DFT results

Formula	Symmetry	Case	experiment	Theory	Remark	Result
In5PdSc	P4/mmm	Ta atom occupying a Sc lattice site (TaSc), substitution level 1/4	-	DFT-LDA	-	D(E) averaged from about 0.4 eV below to about 0.4 eV above EF 0.474 states/eV per atom
orthorhombic SiSe2	Ibam	Ir substituting for Si, 1 in 12	-	r2SCAN+D3(BJ)	-	substitutional energy 2.62 eV
AlAuCa(10-10) slab	P-62m	film 18.5 angstroms in thickness	-	GGA-PBEsol	-	work function φ 2.77 eV
TaNb2Mn3	P4/mmm	(110) surface, 8.6 Å film	-	HSE	-	D(E) averaged from about 0.2 eV below to about 0.2 eV above EF 0.349 states/eV per atom; spin polarization near EF -29.59 %; max. atomic spin moment ms 3.684 μB
Cu2Pd3Mg	-	thin (10-10)-oriented layer, ~7 Å slab cut parallel to {211} of the cubic parent structure, with Au occupying the outermost Cu sites	-	mBEEF	-	calculated Eg 0.00 eV
PtSc	-	thin (110)-oriented layer, t ≈ 14 Å, outermost Pt atoms replaced with Ni	-	HSE	-	calculated Eg 0.00 eV
Sn3GeS3Se5	Pm	-	-	r2SCAN+D3(BJ)	-	lattice parameter a 6.418 Å; b 3.713 Å; c 12.24 Å
NiIrMo2Ge2(001) slab	P-4m2	film 12.6 angstroms in thickness	-	r2SCAN+rVV10	-	D(E) averaged from about 0.2 eV below to about 0.2 eV above EF 0.622 states/eV per atom; spin polarization near EF 2.31 %; max. atomic spin moment ms 0.897 μB
SnCa3F2	Cmcm	neutral F vacancy (VF), 24-atom cell, μi = μi(pure element)	-	HSE	doubtful: it includes the strain energy of another functional's geometry	E_form 6.48 eV
ZrScS(100) slab	P4/nmm	film 5.4 angstroms in thickness	-	GGA-PBEsol	-	work function φ 3.43 eV
ZrTe3	P2_1/m	Ti atom occupying a Zr lattice site (TiZr), substitution level 1/8	-	r2SCAN+D3(BJ)+SOC	doubtful: it includes the strain energy of another functional's geometry	substitutional energy 1.11 eV
SnGe2Si5	P3m1	neutral Sn vacancy (VSn) (next to 3 Ge and 1 Si), 48-atom simulation cell	-	GGA-PBEsol	-	D(E) averaged from about 0.4 eV below to about 0.4 eV above EF 0.154 states/eV per atom
InMg5(100) slab	Amm2	film 9.7 angstroms in thickness	-	r2SCAN+SOC	-	work function φ 3.57 eV
AlPt2Co3	P4/mmm	-	-	r²SCAN	-	D(E) averaged from about 0.2 eV below to about 0.2 eV above EF 0.513 states/eV per atom; spin polarization near EF -39.46 %; max. atomic spin moment ms 2.211 μB
Mg3LiLa6Sr2	I4mm	-	-	r²SCAN	-	heat of formation 0.01 eV atom⁻¹
MoTi4(001) slab	P2_1/m	film 8.0 angstroms in thickness	-	r²SCAN	-	⟨dNN⟩ 2.634 Å; film thickness (nucleus to nucleus) 6.153 Å; shortest nearest-neighbor distance 2.597 Å
trirutile VTa2O6	-	Na atom occupying a vanadium lattice site (Na_{V}), substitution level 1/4	-	GGA-PBEsol	not the ground state	calculated largest Eg near the Fermi energy 1.912 eV; calculated highest occupied to lowest unoccupied eigenvalue gap 0.000 eV
IrRuCa2O6	C2/m	-	-	M06-SX	doubtful	total magnetic moment per atom 0.10 μB per atom
NiPd3Ge4	Pm	neutral Pd vacancy (VPd) (site 3 of 3), 32-atom cell, μi = μi(pure element)	-	GGA-PBEsol	-	E_form 1.87 eV
BaLa2Se3	P-3m1	S substituting for Se (next to 3 Ba and 3 La), 1 in 12	-	SevenNet-0 (machine-learned potential)	-	substitutional energy -0.11 eV
CdNa6Ge2	C2/m	Al atom occupying a Cd lattice site (AlCd), substitution level 1/4	-	r²SCAN	-	lattice parameter a 9.973 Å; b 5.200 Å; c 9.127 Å; ⟨dNN⟩ (dopant site, 2-fold coordination) 2.408 Å; atomic volume change ΔΩ/Ω0 -0.814 %
PdCo6(11-20) slab	R-3m	film 5.0 angstroms in thickness	-	r²SCAN	-	D(E) averaged from about 0.2 eV below to about 0.2 eV above EF 0.832 states/eV per atom; spin polarization near EF -64.13 %; max. atomic spin moment ms 2.152 μB
SrNb6Sn6	P6/mmm	neutral Sn vacancy (site 3 of 3), 26-atom cell, from the pure elements	-	GGA-PBEsol	-	E_form 3.40 eV
In4Rh2IrSr	C2/m	-	-	GGA-PBEsol	-	atomic volume 21.0 Å3/atom
Au6ZnGa	C2/m	neutral Au vacancy (next to 12 Au), 32-atom cell	-	r²SCAN	doubtful	D(E) averaged from about 0.4 eV below to about 0.4 eV above EF 0.253 states/eV per atom
InRh4TiMg2	P4/mmm	-	-	optB88-vdW	-	D(E) averaged from about 0.4 eV below to about 0.4 eV above EF 0.284 states/eV per atom
Bi3Sc5O4S8	Imm2	-	-	r2SCAN+D3(BJ)	-	heat of formation -1.95 eV atom⁻¹
VZr2Te6	C2/m	nanosheet, 2L	-	rVV10	-	cleavage energy Ecl 0.47 J/m2
Ga2TeSe	P3m1	-	-	PET-OMat-S+D3(BJ) (machine-learned potential)	-	softest optical mode frequency at q = 0 (negative if unstable) 19.74 cm⁻¹
Al4Cu(10-11) slab	R-3m	film 9.7 angstroms in thickness	-	GGA-PBEsol	-	E_surf 1.07 J/m2
Te(0001) slab	P3_121	film 7.9 angstroms in thickness	bulk Te (P3121): band gap 0.33 eV	rSCAN	-	calculated Eg 0.00 eV
Y4SbBi3	P2/c	neutral Bi vacancy (VBi) (site 1 of 3), 32-atom cell, μi = μi(pure element)	-	PET-OMat-S (machine-learned potential)	-	E_form 2.69 eV